We ran DFT-LDA on Ga4Se4TeS (Imm2) (1 + 1 superlattice) and found that its directionally averaged hole effective mass (harmonic mean) is 0.424 m₀.
We ran HSE06 hybrid DFT on CdPb2Se3 (Immm, No. 71) and found that its crystallographic density Dx is 7.750 g/cm³, its average nearest-neighbour interatomic distance is 2.915 Å, its lattice parameter a is 4.217 Å, its unit-cell parameter b is 6.105 Å, its c-axis length is 12.71 Å and its mean Se–neighbor distance (6 nearest neighbors) is 3.014 Å.
When Pd3Al (Pm-3m) is calculated with OFR2, the E_f is -0.6 eV per atom.
When Bi2InCu2Ag (P-4m2, No. 115) is calculated with r2SCAN meta-GGA, the crystallographic density Dx is 9.551 g/cm³, the average nearest-neighbour interatomic distance is 2.785 Å, the lattice parameter a is 4.539 Å, the c-axis length is 6.479 Å and the mean Cu–neighbor distance (8 nearest neighbors) is 2.788 Å.
We ran DFT (PBEsol) on ZnZrHfN (C2/m, No. 12) (superlattice with a 2 + 2 repeat) and found that its near-Fermi-level density of states (DOS, window half-width ≈ 0.4 eV) is 0.429 states/eV per atom.
We ran DFT (PBEsol) on LuY (P-3m1, No. 164) (superlattice with a 2 + 2 repeat) and found that its average volume per atom is 29 Å³/atom.
When YSeS (Pmmn, No. 59) (superlattice with a 2 + 2 repeat) is calculated with HSEsol, the median optical transition energy E_med is 6.170 eV.
When SrYO2I (I4mm) is calculated with HSE06 hybrid DFT, the average volume per atom is 23 Å³/atom.
We ran revTPSS on Cd2Zn2S2SeTe (C2, No. 5) (superlattice with a 1 + 1 repeat) and found that its directionally averaged hole effective mass (harmonic mean) is 0.276 m₀.
When PdIrLaSb2 (P4/nmm, No. 129) is calculated with LAK, the near-Fermi-level density of states (DOS, window half-width ≈ 0.4 eV) is 0.390 states/eV per atom.
We ran r2SCAN meta-GGA on Ti2Cu5Ni5 (Pmma) (2 + 2 superlattice) and found that its crystallographic density Dx is 8.408 g/cm³, its average nearest-neighbour interatomic distance is 2.463 Å, its lattice parameter a is 10.74 Å, its unit-cell parameter b is 3.641 Å, its c-axis length is 7.139 Å and its mean Ni–neighbor distance (12 nearest neighbors) is 2.523 Å.
When TiTaSi4 (F222, No. 22) (superlattice with a 1 + 1 repeat) is calculated with HSE06 hybrid DFT, the average volume per atom is 14 Å³/atom.
We ran r2SCAN meta-GGA on Al2Pd4CaSr (P21/m, No. 11) (superlattice with a 2 + 2 repeat) and found that its crystallographic density Dx is 5.975 g/cm³, its average nearest-neighbour interatomic distance is 2.690 Å, its lattice parameter a is 5.850 Å, its unit-cell parameter b is 4.304 Å, its c-axis length is 13.41 Å and its conventional unit-cell parameter β is 90.00 degrees.
When ZrHfCSe (P-6m2, No. 187) is calculated with PET-OMAD-S (machine-learned potential), the E_f is -1.3 eV per atom.
We ran r2SCAN meta-GGA on BiMg2Sr2Sb (I4mm, No. 107) (superlattice with a 1 + 1 repeat) and found that its E_f is -0.8 eV per atom.
We ran DFT (PBEsol) on RuFeSi4 (P4/mmm, No. 123) (superlattice with a 1 + 1 repeat) and found that its average volume per atom is 13 Å³/atom.
When SrNa2SeS (P-3m1, No. 164) (superlattice with a 2 + 2 repeat) is calculated with SCAN0, the calculated VBM–CBM gap is 4.4 eV.
We ran EAM (force field) on NiPd4Fe3 (I4/mmm, No. 139) and found that its average volume per atom is 13 Å³/atom.
We ran HSE06 hybrid DFT on SnTi3 (Pm-3m, No. 221) and found that its calculated VBM–CBM gap is 0.0 eV.
When Ni2B (dinickel boride) (I4/mcm, No. 140) is calculated with SOGGA11, the average volume per atom is 9 Å³/atom. Experimentally, it has a volume of 8.82 Å³/atom (diffraction).
We ran HSE06+D3(BJ) on a two-dimensional crystal of Ta2CSeTe (2L, parallel, top-layer Te over bottom-layer C) (remark: doubtful) and found that its work function is 5.0 eV.
We ran r2SCAN meta-GGA on CdSbP (R3m, No. 160) and found that its average volume per atom is 24 Å³/atom.
When Hf4Fe3Ir (P4/mmm) is calculated with DFT (PBEsol), the near-Fermi-level density of states (DOS, window half-width ≈ 0.4 eV) is 0.627 states/eV per atom, the spin polarization near the Fermi level is 32.32 %, the highest spin moment of any atom is 0.552 μB, the MAE per atom (> 0 for easy axis) is -0.001 meV per atom, the Ku is -0.013 MJ/m³ and the mL (most magnetic element) is 0.013 μB.
We ran r2SCAN meta-GGA on L12-ordered Pt3Co and found that its near-Fermi-level density of states (DOS, window half-width ≈ 0.4 eV) is 0.793 states/eV per atom, its spin polarization near the Fermi level is -17.34 %, its highest spin moment of any atom is 2.289 μB and its mL (most magnetic element) is 0.075 μB. In experiments on Pt3Co (Pm-3m), the ordered moment is 1.64 μB (for Co, polarized neutron diffraction).
We ran r2SCAN meta-GGA on AlZn2La2Ca2 (R3m, No. 160) (superlattice with a 4 + 4 repeat) and found that its near-Fermi-level density of states (DOS, window half-width ≈ 0.4 eV) is 0.822 states/eV per atom.
We ran PBE0 on Pb3SnS4 (Pmm2) and found that its calculated VBM–CBM gap is 1.4 eV.
When a two-dimensional crystal of GaTeSiAs is calculated with HSE06+D3 (remark: doubtful), the E_vac − E_CBM is 3.9 eV.
We ran PET-MAD-S 1.6 (machine-learned potential) on Ca6Mg2CN (P4/mmm) (1 + 1 superlattice) and found that its bulk modulus B0 is 36 GPa.
When AuCuAgS2 (P4/mmm) (1 + 1 superlattice) is calculated with MS0, the near-Fermi-level density of states (DOS, window half-width ≈ 0.4 eV) is 0.206 states/eV per atom.
When TlInNd2 (P4/mmm, No. 123) is calculated with PBEsol+U, the near-Fermi-level density of states (DOS, window half-width ≈ 0.4 eV) is 0.765 states/eV per atom, the spin polarization near the Fermi level is 13.12 % and the highest spin moment of any atom is 3.877 μB.
We ran HSE06 hybrid DFT on Ga2TeSSe (Cc, No. 9) and found that its E_f is -0.6 eV per atom.
When LaPdGa2Ge (Imm2) is calculated with SevenNet-0 (machine-learned potential), the average volume per atom is 20 Å³/atom.